## YSc₂AlN₄ (space group R3̄m)
r²SCAN results
theoretical band gap: 0.56 eV

## Li4CuNBrCl (space group Imm2)
GGA-PBEsol results
theoretical band gap: 1.08 eV

## Y₃SbTe₂ (space group P3̄m1), cell parameters taken from In₃SbTe₂
rMS-RPBEl results
theoretical band gap: 0.00 eV

## CrMoAu10 (space group C2/m)
DFT-LDA results
remark: doubtful
theoretical band gap: 0.00 eV

## pyrite-type SiN₂
HSE12s results
theoretical band gap: 6.99 eV

## Zn₆SeTe₅ (space group P4̄m2)
r²SCAN results
theoretical band gap: 1.66 eV

## Ta₂NbWRu₂ (space group Cmmm)
DFT-LDA results
theoretical band gap: 0.00 eV

## LaYO₃ (space group C2/m)
HSE results
theoretical band gap: 5.48 eV

## ZrPtGe (space group F-43m), -3% biaxial strain in the (001) plane
AM05 results
theoretical band gap: 1.12 eV

## La₂PtAu (space group R3m)
LDA+SOC results
theoretical band gap: 0.00 eV

## CoTeI (space group Pmmn), under 2 GPa pressure
HSE results
theoretical band gap: 0.00 eV

## In₃AlAs₄ (space group P4̄m2)
r2SCAN+D4+SOC results
theoretical band gap: 0.56 eV

## Cd₂OSe (space group Pnma), cell parameters taken from Cd₂OS
PBE0-1/3 results
theoretical band gap: 1.64 eV

## rhombohedral LaAlO₃ (space group R3̄c), -1.5% biaxial strain parallel to (0001)
HISS results
theoretical band gap: 5.94 eV
experimental value: unstrained LaAlO3 (R-3c): band gap = 5.6 eV (single crystal, optical measurement)

## Fe₅MoGe₂ (space group P4̄m2)
r2SCAN+rVV10 results
theoretical band gap: 0.00 eV

## spinel CdGa2O4 (space group Fd-3m)
HSE results
theoretical band gap: 3.40 eV
experimental value: band gap = 3.5 eV (powder, diffuse reflectance)

## LuMoO₄I (space group C2/m)
AM05 results
theoretical band gap: 0.78 eV

## RuRh₂In (space group Fm3̄m)
r²SCAN results
theoretical band gap: 0.00 eV

## TiPdNiSi (space group F-43m)
GGA-PBEsol results
theoretical band gap: 0.00 eV

## Ir₂Ni₂GeSi (space group P4mm)
DFT-LDA results
theoretical band gap: 0.00 eV

## Li2ZnSi (space group F-43m)
HSE results
theoretical band gap: 0.57 eV

## Ag₂GaBSSe₃ (space group P1), +1% biaxial strain parallel to (001)
DD-RSH-CAM results
theoretical band gap: 2.48 eV

## In3Al2P3Sb2 (space group R3m), on the lattice of In3Al2P3As2
AM05 results
theoretical band gap: 0.00 eV

## SrPd₂Al (space group P6₃/mmc)
AM05 results
theoretical band gap: 0.00 eV

## SnSi₄C₅ (space group Imm2)
vdW-DF-C09 results
theoretical band gap: 0.82 eV

## Rb₂NaBeF₆ (space group Fm3̄m)
HSE results
theoretical band gap: 0.00 eV

## YRh₃Al₂ (space group P6/mmm), cell parameters taken from YCu₃Al₂
r²SCAN results
theoretical band gap: 0.00 eV

## CdZnSnSe4 (space group I-4), -1% biaxial strain in the (001) plane
HSEsol results
theoretical band gap: 1.69 eV

## In3TiAl2Sb6 (space group Pmm2)
HSE results
remark: doubtful
theoretical band gap: 0.83 eV

## SrCaIr4Ge4 (space group Cmmm), +1.5% biaxial strain in the (001) plane
HISS results
theoretical band gap: 0.00 eV

## Nb₂AlN (space group P6₃/mmc)
HSE results
theoretical band gap: 0.00 eV

## Zn₂SSe (space group P3m1), under uniaxial strain of +2.25% in the [0001] direction
HSE results
theoretical band gap: 2.52 eV